Computed values

At the rigid-ion Morse (force field) level, SnSiO4 (P-6m2) shows a volume per atom of 23 Å³ per atom.
According to DFT (LDA), cubic scandium tin carbide Sc3SnC (No. 221) has a theoretical E_g of 0.0 eV.
According to DFT (PBE), hexagonal tantalum niobium phosphide TaNbP2 (No. 187) has a volume per atom of 16 Å³ per atom.
According to PET-OMat-S (machine-learned potential), rhombohedral SiSn (No. 166) ((11-20)-plane biaxial strain: +2%, cell clamped out of plane) has a strain energy of 8.742 meV/atom and a mean in-plane stress σ_∥ (positive = tensile) of 2.371 GPa.
According to HSE06@PBE, cubic magnesium antimonide Mg3Sb2 (No. 224) has a theoretical minimum direct band gap of 0.947 eV.
At the DFT (PBE) level, ZrCuInBi (P4/nmm) (+1% biaxial strain in the (001) plane) shows a cell length a of 4.215 Å, a c-axis length of 9.706 Å, a ρ_calc of 9.219 g cm⁻³, a ⟨d_NN⟩ of 2.900 Å, a shortest Bi–X distance (X in the first shell) of 2.787 Å and a maximum first-shell bond length around bismuth of 3.045 Å.
At the r2SCAN+D3(BJ) level, monoclinic W4S3Se4Te (No. 8) (+1.6% axial strain in the [010] direction) shows a conduction-band effective mass of 0.43 mₑ.
At the PBE+rVV10L level, trigonal In4Te2SeS (No. 156) (remark: doubtful: it includes the strain energy of another functional's geometry) shows an E_form of -0.4 eV atom⁻¹.
At the PET-MAD-S 1.6 (machine-learned potential) level, Ag2ClI (P3m1) shows a lowest optical phonon frequency at Γ (imaginary shown as negative) of 11.97 cm^-1.
According to PET-OMat-S (machine-learned potential), cubic LiCdBi intermetallic (No. 216) (with the lattice vectors of LiMgBi) has an aggregate compressional wave velocity V_P of 3.216 km s⁻¹, a transverse acoustic velocity v_T in polycrystalline form of 1.823 km s⁻¹ and a Debye characteristic temperature from elastic data of 202.0 K.
According to DFT (PBEsol), monoclinic indium aluminum nitride In3AlN4 (No. 6) ((001) plane strained biaxially by -3%) has a hole eff. mass (directional harmonic avg.) of 0.179 mₑ, a strain energy of 20.83 meV/atom and a mean in-plane stress σ_∥ (positive = tensile) of -7.855 GPa.
At the rSCAN level, hexagonal Y3CF5 (No. 189) shows a theoretical minimum direct band gap of 1.619 eV.
According to DFT (PBEsol), Sr2InTaO6 (Fm-3m) has a volume per atom of 14 Å³ per atom. Measurements on Sr2InTaO6 (Fm-3m) find a volume of 13.84 Å³/atom (diffraction).
At the DFT (r2SCAN) level, tetragonal TiTaRu2 intermetallic (No. 123) ((001) plane strained biaxially by +1%) shows an average v_F of 3.174 10⁵ m/s, a strain energy of 1.262 meV/atom and a mean in-plane stress σ_∥ (positive = tensile) of 1.811 GPa.
According to DFT (PBE), tetragonal In4SbAs2P (No. 111) ((110) plane strained biaxially by -3%) has a theoretical E_g of 0.0 eV.
At the DFT (PBEsol) level, RuRhAl (P3m1) shows a density of states within about 0.2 eV of the Fermi energy of 0.680 states/eV per atom and an average v_F of 3.850 10⁵ m/s.
At the PET-OMAD-S (machine-learned potential) level, rhombohedral tantalum niobium arsenide Ta2Nb3As5 (No. 166) shows an elastic constant C44 of 88.27 GPa, a Voigt-Reuss-Hill Poisson ratio ν_VRH of 0.362, an aggregate compressional wave velocity V_P of 4.766 km s⁻¹, a transverse acoustic velocity v_T in polycrystalline form of 2.213 km s⁻¹ and a Debye characteristic temperature from elastic data of 283.6 K.
At the SevenNet-l3i5+D3(BJ) (machine-learned potential) level, trigonal Be3Cd3SSe5 (No. 156) shows a Hill-averaged shear modulus G_H of 12.90 GPa, a polycrystalline Young's modulus (Hill) of 36.05 GPa, an elastic constant C11 of 73.86 GPa, an elastic constant C12 of 40.81 GPa, an elastic constant C13 of 43.12 GPa and an elastic constant C33 of 144.3 GPa.
At the DFT (PBE) level, ScPb2BiO6 (Fm-3m) (remark: doubtful) shows a hole eff. mass (directional harmonic avg.) of 1.568 mₑ.
At the WC level, cubic ScHfCo4 intermetallic (No. 216) shows a density of states within about 0.2 eV of the Fermi energy of 1.103 states/eV per atom.
According to DFT (PBE), MnCo2Ni (P4mm) (remark: doubtful) has a c-axis length of 7.072 Å.
At the DFT (PBEsol) level, YInGa2N4 (Pmmm) shows a maximum first-shell bond length around yttrium of 2.297 Å.
At the SCAN level, glaserite-type K3NaSe2O8 (P-3m1) (-1.5% uniaxial strain along [1-100]) (remark: doubtful) shows a hole eff. mass (directional harmonic avg.) of 5.203 mₑ.
At the hybrid DFT (HSE06) level, a two-dimensional crystal of tungsten molybdenum sulfide WMoS4 (+2% equibiaxial in-plane strain) shows an electron affinity (EA) of 4.5 eV.
According to SevenNet-0 (machine-learned potential), NbMnCoAl (F-43m) has an incompressibility of 188 GPa.
According to MACE-MPA-0+D3(BJ) (machine-learned potential), a sheet of Bi2S3 has an average in-plane Young's modulus of the sheet of 57.02 N/m.
At the DFT (PBEsol) level, trigonal GeSi2C2Sn (No. 156) shows an E_form of 0.4 eV atom⁻¹.
According to WC, a two-dimensional crystal of zirconium tin sulfide ZrSnS4 has an electron affinity (EA) of 6.3 eV.
According to rev-vdW-DF2, trigonal lithium lead tin sulfide Li2PbSnS5 (No. 156) has a volume per atom of 21 Å³ per atom.
At the DFT (LDA) level, trigonal MoTaSe3Te (No. 156) (remark: doubtful: it includes the strain energy of another functional's geometry) shows an E_form of -0.6 eV atom⁻¹.
At the DFT (PBEsol) level, tetragonal LiBO2 (No. 122) (-1.5% axial strain in the [001] direction) shows a cell length a of 4.214 Å, a c-axis length of 6.433 Å, a ρ_calc of 2.892 g cm⁻³, a ⟨d_NN⟩ of 1.602 Å, a shortest O–X distance (X in the first shell) of 1.484 Å and a maximum first-shell bond length around oxygen of 1.484 Å. As measured, unstrained LiBO2 (I-42d) has a = 4.196, c = 6.511 Å (X-ray diffraction). As measured, unstrained LiBO2 (phase not stated) has a density of 2.18 g/cm³ (298 K, monoclinic).
At the PET-MAD-S 1.6 (machine-learned potential) level, cubic indium sulfide InS (No. 216) (at 1.5 GPa) (remark: doubtful: it includes the strain energy of another functional's geometry) shows an enthalpy with the C2/m phase taken as zero of 518.9 meV/atom.